Simulation summary

DFT (LDA) predicts that Ca3CrN3 in P63/m (at 5 GPa) has a largest atomic spin magnetic moment of 0.005 Bohr magnetons. PBE+U gives BiCrTiO₅ in C2/m a largest atomic spin magnetic moment of 2.930 Bohr magnetons. DFT-r2SCAN gives CoBi₂O₄ in P4₂/mbc a largest atomic spin magnetic moment of 2.670 Bohr magnetons. DFT-r2SCAN predicts that trirutile Ta₂VO₆ has a largest atomic spin magnetic moment of 2.500 Bohr magnetons. DFT-r2SCAN predicts that Mn₂HfO₄ in P4₁22 has a largest atomic spin magnetic moment of 4.500 Bohr magnetons. DFT-r2SCAN gives Ni₅BiO₈ in R3̄m a largest atomic spin magnetic moment of 1.670 Bohr magnetons. DFT-PBE gives V2O3 in Ia-3 a largest atomic spin magnetic moment of 1.962 Bohr magnetons. In experiments on V2O3 (Ia-3), the ordered moment is 0.71 μB (cubic bixbyite, for V, 4 K, neutron powder diffraction). WC predicts that Fe₂GaO₄ in Imma (-1% (100) biaxial strain) has a largest atomic spin magnetic moment of 3.619 Bohr magnetons. WC predicts that WCrO₆ in P4/mmm (-3% (001) biaxial strain) (remark: doubtful) has a largest atomic spin magnetic moment of 0.141 Bohr magnetons. DFT (LDA) predicts that BiMnS3 in C2/m has a largest atomic spin magnetic moment of 2.425 Bohr magnetons. PBE+U predicts that KFeTe2 in C2/c (+3% biaxial strain in the (010) plane, other dimensions held) has a largest atomic spin magnetic moment of 3.543 Bohr magnetons. DFT-PBE gives La4Mn3Sb8 in P-4m2 a largest atomic spin magnetic moment of 3.660 Bohr magnetons. DFT-PBE gives GdErV₂O₈ in I4̄m2 (+3.6% [110]/[001] shear strain) a largest atomic spin magnetic moment of 6.820 Bohr magnetons and a shear stress τ of 1.439 GPa. PBE+U gives Ba₂FeO₃ in C2/c a largest atomic spin magnetic moment of 3.630 Bohr magnetons. vdW-DF-cx predicts that CrCoO₃ in R3c (remark: not the ground state) has a largest atomic spin magnetic moment of 2.450 Bohr magnetons. PBE+U gives K₂Na₃NiO₄ in Pmn2₁ a largest atomic spin magnetic moment of 2.010 Bohr magnetons. PBE+U gives CsMnGeO₄ in Pna2₁ a largest atomic spin magnetic moment of 3.890 Bohr magnetons. LDA+U predicts that α-ferrous sulphate (-1.2% [100] uniaxial strain) has a largest atomic spin magnetic moment of 3.799 Bohr magnetons. In experiments on unstrained FeSO4 (CrVO4 type, Cmcm), the ordered moment is 4.1 μB (for Fe). mBJ gives La2ScFeO6 in R-3 (at 20 GPa) a largest atomic spin magnetic moment of 0.896 Bohr magnetons. r²SCANh gives Li2CoCl4 in Cmmm (+1.5% uniaxial strain along [010], other dimensions held) a largest atomic spin magnetic moment of 2.650 Bohr magnetons. Measurements on Li2CoCl4 (Cmmm) find an ordered moment of 2.19 μB (for Co, in a crystal that orders only below 7 K, at 3.5 K, by neutron diffraction, on a powder). HSEsol predicts that Nb2WVO8 in Cmm2 (remark: not the ground state) has a largest atomic spin magnetic moment of 1.471 Bohr magnetons. SCAN predicts that a two-dimensional (2D) nanosheet of chromic bromide has a largest atomic spin magnetic moment of 2.953 Bohr magnetons. DFT-PBE predicts that TaNbCo₄ in P3̄m1 has a largest atomic spin magnetic moment of 0.850 Bohr magnetons. DFT-HSE06 gives a two-dimensional (2D) nanosheet of GeCrTe₃ (isotropic in-plane strain of +3.6%) a largest atomic spin magnetic moment of 3.505 Bohr magnetons.